DFT results

orthorhombic Ga [Cmce] by r²SCAN+D3(BJ) → density of states within about 0.2 eV of the Fermi level 0.190 states/eV per atom
orthorhombic Br3CsPb [Pnma], -1.2% equibiaxial strain in (001) by GGA-PBE → energy relative to the unstrained cell 0.868 meV/atom, mean in-plane stress, positive in tension -0.305 GPa
Ga5P2As3 [Cm], +4.5% uniaxial strain along [100] by GGA-PBEsol → longest distance from P to its first shell of neighbours 2.436 Å, mean transverse strain -0.797 %
tetragonal InPS4 [I-4], +1% uniaxial strain parallel to [100] by HSE06@PBE → theoretical smallest direct gap 3.466 eV [observed: unstrained InPS4 (I-4): band gap = 3.44 eV]
hexagonal CdSe by GGA-PBEsol → bulk modulus 53 GPa [observed: bulk modulus = 53 GPa (wurtzite)]
orthorhombic HfO9Pb3Sn2 [Cmmm] by GGA-PBE → energy of formation -1.76 eV per atom
bcc Li by GGA-PBEsol (remark: doubtful: the k-mesh, or the interpolation on it, may be too coarse) → volume 20.3 Å³ per atom [observed: volume = 21.61 Å³/atom (293 K, diffraction)]
trigonal In3P2Sb [P3m1] by PET-OMAD-S+D3(BJ) (machine-learned potential) → bulk modulus 60 GPa
SbScSeTe2, 2D form by GGA-PBEsol (remark: doubtful) → ionization potential 5.68 eV
hexagonal In2MgO6Sn [P-6m2] by GGA-PBEsol (remark: doubtful: it includes the strain energy of another functional's geometry) → energy of formation -1.69 eV per atom
trigonal AuB2C2Li [P-3m1] by LDA (VWN) → density of states within about 0.2 eV of the Fermi level 0.269 states/eV per atom
PbSnO2, sheet by r²SCAN+rVV10 (remark: doubtful) → ionization potential 5.30 eV
tetragonal Al4Ni3Pt [P4/mmm], +0.8% equibiaxial strain in (001) by GGA-PBE → density of states at the Fermi level 0.418 states/eV per atom, mean in-plane stress, positive in tension 0.613 GPa
cubic GeNi [P213] by revTPSS → density of states within about 0.2 eV of the Fermi level 0.381 states/eV per atom
B2 AlIr by revTPSS (remark: doubtful) → density of states within about 0.2 eV of the Fermi level 0.250 states/eV per atom
monoclinic Cd3O10Te3 [P21] by GGA-PBEsol → energy of formation -1.13 eV per atom